Ti3Pt3GeSi2 (space group P-6) | PBEsol | volume 15 Å³/atom
Mg2CdIn2SiO8 (space group Cm), +1.6% biaxial strain in the (001) plane, other dimensions held | PET-OMAD-S (machine-learned potential) | energy relative to the unstrained cell 6.157 meV/atom | mean in-plane stress, positive in tension 4.995 GPa
GeSi3 (space group Fmm2), (100) plane strained biaxially by +2% | PBE | energy relative to the unstrained cell 8.846 meV/atom | mean in-plane stress, positive in tension 3.092 GPa
Cs2PdI6 (space group I4/mmm), (001) plane strained biaxially by -1% | r2SCAN (remark: doubtful: the gap is so narrow that the bands may be inverted) | mean electron effective mass 0.14 m_e
SiGe3N4O2 (space group P1), under uniaxial strain of -0.8% in the [010] direction | MACE-MPA-0+D3(BJ) (machine-learned potential) | energy relative to the unstrained cell 0.352 meV/atom | uniaxial stress, positive in tension -1.089 GPa
Li3Ga (space group Fm-3m), in the unit cell of Li3Ag | LDA | elastic constant C44 33.78 GPa | Poisson's ratio (Hill average) 0.228 | longitudinal speed of sound in a polycrystal 4.596 km/s | transverse speed of sound in a polycrystal 2.729 km/s | elastic Debye temperature 363.7 K
ZrMoS8 (space group P422) | SevenNet-l3i5 (machine-learned potential) | bulk modulus 51 GPa
Ge2Si3 (space group Cm) | HSE06 | calculated band gap 1.1 eV
WO3 (space group P4/nmm) | PBE | volume 14 Å³/atom; vs lab value: volume 13.83 Å³/atom (diffraction)
In2GaAlN4 (space group P3m1), P3m1 order with 30% unlike pairs | HSE06@PBE | calculated band gap 1.6 eV
PtIr3GeSi3 (space group Pm) | PET-OMat-S (machine-learned potential) | lowest optical phonon at the zone centre (negative if imaginary) 68.09 cm⁻¹
LiHS (space group Pmc21) | PBEsol (remark: without LO-TO splitting) | highest zone-center phonon frequency 2570 cm-1
HfZrSe4, 2D form, +2.4% in-plane biaxial strain | PET-OMat-S (machine-learned potential) | energy relative to the unstrained cell 10.73 meV/atom | mean in-plane stress, positive in tension 1.643 N/m
TiNbWN3 (space group Pm) | MACE-MPA-0 (machine-learned potential) | formation energy -1.0 eV/atom
ScN (space group P63/mmc), starting prototype: NiAs | PBEsol | density 4.236 g/cm³ | mean distance to the nearest neighbour 2.264 Å | lattice constant a 3.123 Å | lattice constant c 5.475 Å | shortest distance from Sc to another atom 2.264 Å; vs lab value: ScN (cubic, Fm-3m): density 4.21 g/cm³ (theoretical density)
SiO2 (space group Imma), (100) in-plane biaxial strain of +1.6%, no out-of-plane cell relaxation | PBE | mean distance to the nearest neighbour 1.633 Å | shortest distance from O to its first shell of neighbours 1.631 Å | longest distance from O to its first shell of neighbours 1.636 Å
Sr (space group Im-3m) | LDA | volume 48 Å³/atom; vs lab value: Sr (Fm-3m): volume 56.32 Å³/atom (diffraction)
Pb4Zr2Sb2O13 (space group Imm2), under uniaxial strain of -2.4% in the [100] direction | PBEsol (remark: doubtful) | hole mass (harmonic mean over directions) 0.894 m_e
Mo2SSeTe2 (space group P3m1), (0001) plane strained biaxially by -2% | r²SCAN+rVV10 | energy relative to the unstrained cell 11.97 meV/atom | mean in-plane stress, positive in tension -4.326 GPa
LaLuAl2O6 (space group R3), (0001) in-plane biaxial strain of +1%, no out-of-plane cell relaxation | CHGNet 0.3.0 (machine-learned potential) | energy relative to the unstrained cell 2.971 meV/atom | mean in-plane stress, positive in tension 4.417 GPa
CuInCr4S8 (space group F-43m) | PBE | density 4.116 g/cm³ | mean distance to the nearest neighbour 2.396 Å | lattice constant a 10.12 Å | mean distance from the In site to its 4 nearest neighbours 2.462 Å; vs lab value: a = 10.06 Å (A-site ordered cubic spinel, 300 K, synchrotron powder XRD)
CdCl2, sheet, +3% uniaxial strain in its plane, at right angles to a shortest lattice vector, other dimensions held | HSE06 | ionization energy 8.8 eV
Sc3InN4 (space group C2/m), (001) plane strained biaxially by -1% | SevenNet-0 (machine-learned potential) | volume 12 Å³/atom
Ga2S2Te (space group I41md), P = 4 GPa | revPBE | volume 25 Å³/atom